Computed values

[DFT (r2SCAN)] YFeAl2 [Cmcm]: computed electronic band gap = 0.00 eV
[DFT (r2SCAN)] trigonal HfGa7In9Cu18EuO36 [P3m1]: computed electronic band gap = 0.00 eV
[DFT (r2SCAN)] monoclinic ordered BeSn0.5Si0.5As2 [Pc]: computed electronic band gap = 0.84 eV
[r2SCAN+rVV10] hexagonal GeNb3S6 [P63/mcm]: computed electronic band gap = 0.00 eV
[DFT (r2SCAN)] monoclinic lead(II) metavanadate [C2/m]: computed electronic band gap = 2.42 eV; vs expt.: PbV2O6 (Pnma): band gap 2.6 eV
[DD-RSH-CAM with spin-orbit coupling] rhombohedral TaScYb2O6 [R3]: computed electronic band gap = 2.81 eV
[hybrid DFT (HSE06)] TaNbO5 [Pnma]: computed electronic band gap = 3.75 eV
[hybrid DFT (HSE06)] tetragonal TaCu2LiS4 [P-42m]: computed electronic band gap = 2.87 eV
[hybrid DFT (HSE06)] orthorhombic TiGdO3 [Pnma]: computed electronic band gap = 2.06 eV
[hybrid DFT (HSE06)] AgCuGaAlS4 [P2221]: computed electronic band gap = 2.54 eV
[hybrid DFT (HSE06)] rhombohedral Ta4In2O11 [R-3c]: computed electronic band gap = 1.68 eV
[hybrid DFT (HSE06)] orthorhombic vanadyl molybdate [Pnma]: computed electronic band gap = 1.70 eV; vs expt.: VMoO5 (P4/n): optical gap 0.9 eV (direct allowed extrapolation, lower of two edges, photoacoustic spectroscopy)
[hybrid DFT (HSE06)] monoclinic SnAgCaKO4 [P21/c]: computed electronic band gap = 2.94 eV
[hybrid DFT (HSE06)] hexagonal AlZnLa3SeS6 [P63]: computed electronic band gap = 2.63 eV
[HSE06+D3] orthorhombic Mo2RbO4F5 [Pnma]: computed electronic band gap = 4.64 eV
[DFT (r2SCAN)] LaNd2Ir6 [Imma] (remark: 4f levels left out): computed electronic band gap = 0.00 eV
[HSE06+D3] trigonal Sn2AlI3Cl4 [P-3]: computed electronic band gap = 2.08 eV
[hybrid DFT (HSE06)] CsCl-type ruthenium monosilicide [Pm-3m]: computed electronic band gap = 0.00 eV; vs expt.: RuSi (P213): band gap 0.26 eV (electrical transport)
[hybrid DFT (HSE06)] monoclinic InCs3S3 [C2/m]: computed electronic band gap = 3.49 eV
[hybrid DFT (HSE06)] monoclinic N2Se2S2CF3O3 [P21/c]: computed electronic band gap = 1.95 eV
[DFT (r2SCAN)] tetragonal Ni2Gd3B2N3 [I4/mmm]: computed electronic band gap = 0.00 eV
[DFT (r2SCAN)] trigonal Ga15Y8Sb [P3m1]: computed electronic band gap = 0.00 eV
[GW (G0W0 from r2SCAN)] tetragonal ordered Ge0.1Si0.9 [I-4], start: r²SCAN: computed electronic band gap = 1.27 eV
[DFT (r2SCAN)] tetragonal AlMn9 [P4/m]: computed electronic band gap = 0.00 eV
[r2SCAN+rVV10] rhombohedral AlSi2P [R3m]: computed electronic band gap = 1.01 eV
[DFT (r2SCAN)] tetragonal WNb2Ti4Sb [I4/mmm]: computed electronic band gap = 0.00 eV
[hybrid DFT (HSE06)] rhombohedral AlSiS [R-3m]: computed electronic band gap = 1.56 eV
[DFT (r2SCAN)] hexagonal Sn4Au3Mn [P63mc]: computed electronic band gap = 0.00 eV
[hybrid DFT (HSE06)] trigonal MgBiSbO6 [P321]: computed electronic band gap = 2.37 eV
[HSE06+D3] tetragonal AlZn2AgTe4 [I-4]: computed electronic band gap = 2.04 eV
[hybrid DFT (HSE06)] tetragonal Co2TaScSb2 [I-42d]: computed electronic band gap = 1.54 eV
[hybrid DFT (HSE06)] orthorhombic Mg15CaO16 [Cmmm]: computed electronic band gap = 6.36 eV